* bcc iron: AM05 bulk modulus 216 GPa; vs measured: bulk modulus = 170 GPa (α)
* monoclinic MgZn2O3 (space group Cm, no. 8), -1.2% isotropic strain within the (100) plane: rigid-ion Morse (force field) volume 12 Å³/atom
* cubic Fe3Mn (space group Pm-3m, no. 221): GGA-PBE (remark: doubtful) density of states within about 0.2 eV of the Fermi level 1.646 states/eV per atom, mean Fermi velocity 2.854 10⁵ m/s
* monoclinic ordered Ta0.8Nb0.2C (space group C2/m, no. 12): PET-OMAD-S (machine-learned potential) (remark: without LO-TO splitting) top optical phonon 671 cm-1
* trigonal SrGeMoO6 (space group P312, no. 149), -2.25% isotropic strain within the (11-20) plane: HSE06@PBE computed band gap 3.7 eV
* HfTi3O8 (space group C2/m), +2.4% biaxial strain in the (001) plane: GGA-PBE energy relative to the unstrained cell 12.16 meV/atom, mean in-plane stress, positive in tension 7.455 GPa
* monoclinic SrNb2C2 (space group P2/m, no. 10), +1% isotropic strain within the (010) plane: GGA-PBEsol density of states within about 0.2 eV of the Fermi level 0.634 states/eV per atom, energy relative to the unstrained cell 2.624 meV/atom, mean in-plane stress, positive in tension 2.482 GPa
* rhombohedral ordered Mg0.25Zn0.75O (space group R3m, no. 160), -2% uniaxial deformation along [1-100]: GGA-PBEsol volume 12 Å³/atom
* orthorhombic Lu4Co2Ni11B4 (space group Cmmm, no. 65): GGA-PBE largest spin moment on one atom 0.680 μB
* TlGaSSe, sheet: GGA-PBE (remark: doubtful) electron affinity 5.5 eV
* rhombohedral Pb2HfTiO6 (space group R3m, no. 160): AM05 (remark: doubtful: it includes the strain energy of another functional's geometry) energy relative to the P4/mmm structure -27.02 meV/atom
* 21R-silicon carbide: MEAM (force field) volume 10 Å³/atom; vs measured: SiC (P3m1): volume = 10.35 Å³/atom (diffraction)
* cubic MgNiS2 (space group Fd-3m, no. 227): DFT-LDA density 4.189 g/cm³, mean distance to the nearest neighbour 2.395 Å, lattice constant a 9.772 Å, mean distance from the Mg site to its 6 nearest neighbours 2.552 Å
* ilmenite-type magnesium metastannate, +0.75% uniaxial deformation along [0001]: GGA-PBEsol mean transverse strain -0.149 %
* monoclinic AuLuCl4 (space group C2/m, no. 12): PBE+D3(BJ) energy of formation -1.5 eV/atom
* KTiSSe (space group Pmm2): GGA-PBEsol density of states within about 0.2 eV of the Fermi level 0.635 states/eV per atom, mean Fermi velocity 1.301 10⁵ m/s, spin polarisation near the Fermi level 82.98 %, largest spin moment on one atom 0.844 μB